Al₄As₃Bi (P3m1, No. 156) by AM05 → calculated band gap 0.00 eV
orthorhombic FeS₂, -1% biaxial strain in the (001) plane by hybrid DFT (HSE06) → calculated direct band gap 2.713 eV
ZnIn₂S₄ (C2, No. 5) by LAK → calculated band gap 2.47 eV [expt.: ZnIn2S4 (hexagonal, P63mc): band gap = 2.4 eV (powder, UV-vis diffuse reflectance)]
AuBiTeSe (R3m, No. 160) by revPBE → V/N 27.6 Å^3/atom
GeC₃O₈ (C2, No. 5) by mBJ → calculated band gap 6.76 eV
ordered Mg₀.₄Zn₀.₆O (Imm2, No. 44) by SevenNet-l3i5 (machine-learned potential) → V/N 12.3 Å^3/atom
MgCdZn₂O₄ (Cm, No. 8) by DFT (PBE) → directionally averaged hole effective mass (harmonic mean) 0.587 mₑ
GaAl₅N₆ (R3, No. 146) by SevenNet-l3i5 (machine-learned potential) → lowest Γ-point phonon frequency excluding acoustic modes (imaginary reported as negative) 197.7 cm-1
PdNiSi₂ (Pmn2₁, No. 31) by DFT (PBEsol) (remark: without LO-TO splitting) → ω_max(Γ) 436 cm-1
TiNbAlC (P3̄m1, No. 164), +1.5% biaxial strain in the (0001) plane, other dimensions held by DFT (PBEsol) → DOS within ~0.2 eV of EF 0.322 states/eV per atom, E_strained − E_unstrained 6.781 meV atom⁻¹, direction-averaged in-plane stress σip (positive for tension) 5.631 GPa
In₂AlN₂P (Pm, No. 6) by DFT (PBE) (remark: doubtful: it includes the strain energy of another functional's geometry) → heat of formation -0.13 eV atom⁻¹
BaMnO3 (P63mc) by LDA+U (remark: not the ground state) → calculated band gap 1.40 eV
cubic Rb₂SnBr₆ by PET-OMat-S+D3(BJ) (machine-learned potential) → V/N 34.1 Å^3/atom
ordered Nb₁.₅Ta₁.₅Al (Pmm2, No. 25) by DFT (PBEsol) → heat of formation -0.15 eV atom⁻¹
Al₂NP (Pmc2₁, No. 26) by DFT (PBE) → V/N 15.0 Å^3/atom
LiAgF₂ (R3̄m, No. 166), -3% uniaxial strain along [1-100] by RPBE → electron effective mass 1.03 mₑ
AuAg₂CuIn (R3m, No. 160), at 2 GPa by DFT (r2SCAN) → length of lattice vector a 2.983 angstrom, cell parameter along the c axis 33.40 angstrom, density 11.44 g cm⁻³, average nearest-neighbor distance 2.757 angstrom, min. In–1NN distance 2.732 angstrom, maximum first-shell In–neighbour separation r_max 2.983 angstrom
Sn₃SSe₅ (P3m1, No. 156), -1% biaxial strain in the (0001) plane by PBE+D3(BJ) → strain perpendicular to the (0001) plane 1.072 %
PtAg₂Cu₃ (P4mm, No. 99) by DFT-LDA → length of lattice vector a 2.780 angstrom, cell parameter along the c axis 10.33 angstrom, density 12.52 g cm⁻³, average nearest-neighbor distance 2.546 angstrom
CaAl2ZrO6 (R32), at 3 GPa by DFT (PBEsol) → length of lattice vector a 5.187 angstrom, cell parameter along the c axis 12.44 angstrom, density 4.836 g cm⁻³, average nearest-neighbor distance 1.924 angstrom, min. Al–1NN distance 1.844 angstrom, maximum first-shell Al–neighbour separation r_max 1.914 angstrom
zinc-blende GaAs (F-43m), +4.5% uniaxial strain along [110] by DFT-LDA → lowest Γ-point phonon frequency excluding acoustic modes (imaginary reported as negative) 255.5 cm-1
Na2PtC2 (P-3m1) by HSE06@PBE → calculated direct band gap 1.122 eV
Sc4SeTe5 (Cm) by rev-vdW-DF2 → heat of formation -1.16 eV atom⁻¹
ZrTaSi2 (Cmmm) by PET-MAD-S 1.6 (machine-learned potential) (remark: without LO-TO splitting) → ω_max(Γ) 359 cm-1